Simulation summary

* Zn$_2$Ge$_3$O$_8$ (C2/m), temperature: 300: r2SCAN c-axis lattice thermal conductivity at 300 K from the Boltzmann transport equation with r2SCAN 17.01 W/m-K
* (0001)-oriented Ba$_3$ZnO$_4$ surface (R$\bar{3}$c): r2SCAN+rVV10 (remark: may be polar) surface formation energy 0.89 J m⁻²
* YPd$_2$B$_2$C (I4/mmm): r2SCAN total magnetic moment per atom 0.00 Bohr magnetons per atom
* Cu$_2$ZnSiTe$_2$Se$_2$ (C2): HSE06, of the electrons alone, at long wavelengths optical anisotropy Δn 0.093, optical refractive index 2.837
* rock-salt ScS (Fm-3m): linear response in r2SCAN electron-phonon coupling constant 0.87 [expt.: electron–phonon coupling constant 0.61 (rocksalt, ceramic, by McMillan's formula, specific heat with McMillan formula)]
* Cu2CdSiTe2Se2 (Fmm2): r2SCAN's bands fitted to HSE06's (with spin-orbit coupling) electronic band gap used (HSE06 hybrid functional, spin-orbit effects included) 1.05 eV
* SnIrO$_4$ (Cmmm): r2SCAN ΔH$_f$ -1.31 eV per atom
* L12 ScPt$_3$: revTPSS V/N 15.5 Å3/atom [expt.: volume 15.50 Å³/atom (diffraction)]
* VRh4Pt4 (I4/mmm): r2SCAN elastic shear modulus 134 GPa, elastic modulus (E) 346 GPa
* (151)-oriented LaHg$_2$Te surface (Cmcm): r2SCAN+rVV10 E$_{vac}$ − E$_F$ 3.13 eV
* ordered Mg$_{0.2}$Zn$_{0.8}$Te (P3m1): a photodiode's simulation (drift-diffusion, with HSE06's gap and AMSET on r2SCAN's bands) photodiode f$_{3dB}$ 22.98 GHz, bandwidth-efficiency product 22.98 GHz, saturation photocurrent per unit area 1828.7 A/cm², QE at 213 nm 100 %
* InGeO$_3$ (P$\bar{3}$1m): Boltzmann equation in r2SCAN proportion of κ$_L$ due to wave-like phonon tunnelling at 300 K (Boltzmann equation, r2SCAN) 1.35 %, ratio of maximum to minimum directional lattice thermal conductivity at 300 K from the Boltzmann transport equation with the r2SCAN functional 1.85, lowest directional κ$_L$ at 300 K (r2SCAN) 12.7 W/m-K, mean phonon Γ/ω at 300 K (r2SCAN BTE) 1.11 %, average lattice thermal conductivity at 300 K from the Boltzmann transport equation with r2SCAN 19.90 W/m-K
* anti-ThCr2Si2-type Gd$_2$BiO$_2$: r2SCAN density 8.85 g/cc, decomposition energy (negative if stable) -93 meV per atom, cohesive energy 6.07 eV per atom, DOS at E$_F$ 0.13 per eV per atom
* orthorhombic Ca$_2$Si: a photodiode's simulation (drift-diffusion, with HSE06's gap and carriers and r2SCAN+rVV10's spectrum) photodiode f$_{3dB}$ 9.85 GHz, bandwidth-efficiency product 9.82 GHz, saturation photocurrent per unit area 1371.5 A/cm², QE at 850 nm 100 %
* Mg$_3$WN$_4$ (Pmn2$_1$): time-dependent LDA main peak position of the TDDFT energy-loss function 18.6 eV
* MnZrO$_3$ (R3c): r2SCAN+U ΔH$_f$ -3.06 eV per atom